DFT results

DFT-LDA predicts that PbSnSeTe in Amm2 has a cell volume per atom of 29 Å^3/atom.
DFT (PBEsol) predicts that CdHgSSe in Pmm2 has a cell volume per atom of 27 Å^3/atom.
DFT (PBEsol) predicts that TaN in P63/mmc (at 1.5 GPa) has a cell volume per atom of 11 Å^3/atom. Measurements on TaN (P63/mmc) at ambient pressure find a volume of 9.89 Å³/atom (diffraction).
MACE-MPA-0 (machine-learned potential) gives AgAlGeO₄ in C2 a cell volume per atom of 15 Å^3/atom.